Crystal  Space group  System  Method  Remark  Result  experimental value
Ni2InBi  #99  -  r2SCAN  -  formation energy 0.2 eV per atom  -
WReO6  #123  +3% uniaxial strain along [001], other dimensions held  PBEsol  -  mean distance to the nearest neighbour 1.900 Å; shortest distance from O to its first shell of neighbours 1.879 Å; longest distance from O to its first shell of neighbours 1.949 Å  -
zincblende aluminum arsenide  #216  -  WC  doubtful: it includes the strain energy of another functional's geometry  formation energy -0.5 eV per atom  formation enthalpy -27 kcal/mol
HgBa2FeO4  #123  -  RPBE  -  largest spin moment on one atom 2.779 μB  -
K2TaNbO6  R3m  +2.25% biaxial strain in the (0001) plane  PBE  doubtful  hole mass (harmonic mean over directions) 1.684 m_e  -
CaCo2SnO6  #155  -  LDA  -  volume 10 Å³ per atom  -
Sr2ZnMoO6  Fm-3m  -3% biaxial strain in the (110) plane, other dimensions held  PBE  -  mean distance to the nearest neighbour 2.080 Å; shortest distance from O to its first shell of neighbours 1.892 Å; longest distance from O to its first shell of neighbours 2.044 Å  -
PtSiCSn  #156  -0.75% biaxial strain in the (0001) plane  LDA  -  density of states within about 0.2 eV of the Fermi level 0.282 states/eV per atom  -
paraelectric lithium niobate  -  -  SevenNet-l3i5+D3(BJ) (machine-learned potential)  -  volume 11 Å³ per atom  volume 10.29 Å³/atom (diffraction)
AuSn8Sb  #21  -  PBEsol  -  formation energy 0.0 eV per atom  -
CaSn2ZnO4  #107  +1% biaxial strain in the (001) plane  PET-OMAD-S+D3(BJ) (machine-learned potential)  -  energy relative to the unstrained cell 1.391 meV/atom; mean in-plane stress, positive in tension 1.322 GPa  -
ordered Hf0.5Ti0.5O2  #119  -1.6% biaxial strain in the (001) plane  PBEsol  -  lattice constant a 3.823 Å; lattice constant c 10.27 Å; density 6.427 g/cm³; mean distance to the nearest neighbour 1.970 Å; shortest distance from Hf to its first shell of neighbours 2.000 Å; longest distance from Hf to its first shell of neighbours 2.162 Å  unstrained Hf0.5Ti0.5O2 (Pbcn): density 7.21 g/cm³
Al2NiAg  #160  -  EAM (force field)  doubtful: it relaxed to a cell whose proportions differ from the given one's by over 8%  elastic constant C44 32.53 GPa; Poisson's ratio (Hill average) 0.348; longitudinal speed of sound in a polycrystal 5.126 km/s; transverse speed of sound in a polycrystal 2.475 km/s; elastic Debye temperature 332.1 K  -
β-BaCu2S2  -  +2% uniaxial strain along [100], other dimensions held  PBE+D3  -  calculated smallest direct gap 0.343 eV  unstrained BaCu2S2 (α, Pnma): band gap 2.3 eV
KLiHfN2  #115  -  PBE0@PBE  -  calculated smallest direct gap 4.380 eV  -
Cd6HgSeTe6  #8  -  Stillinger-Weber (force field)  -  volume 33 Å³ per atom  -
γ-titanium aluminide  -  at 6 GPa  PBEsol  -  volume 15 Å³ per atom  -
ZrSnSe4  P2/m  -1.5% biaxial strain in the (100) plane  PBE+D3(BJ)  -  volume 25 Å³ per atom  -
Al  Fm-3m  -  PBEsol+D3(BJ)  -  bulk modulus 92 GPa  bulk modulus 75.2 GPa
Pb4S2SeTe  #160  -3% biaxial strain in the (0001) plane, other dimensions held  PBE  -  calculated band gap 0.2 eV  -
HfZr2GeO8  P-4m2  at 5 GPa  PBE  -  volume 11 Å³ per atom  -
Ge4SSe2Te  #8  -  PET-OMat-S (machine-learned potential)  -  formation energy -0.2 eV per atom  -
boron nitride  #194  +2% biaxial strain in the (0001) plane  GFN1-xTB (tight binding)  without LO-TO splitting  highest zone-center phonon frequency 1140 cm⁻¹  unstrained BN (hexagonal, AA' stacking, P63/mmc): highest zone-centre phonon 1367 cm⁻¹ (infrared spectroscopy)
NiAg  #166  -  PET-OMat-S (machine-learned potential)  -  elastic constant C44 41.83 GPa; Poisson's ratio (Hill average) 0.333; longitudinal speed of sound in a polycrystal 4.542 km/s; transverse speed of sound in a polycrystal 2.274 km/s; elastic Debye temperature 313.5 K  -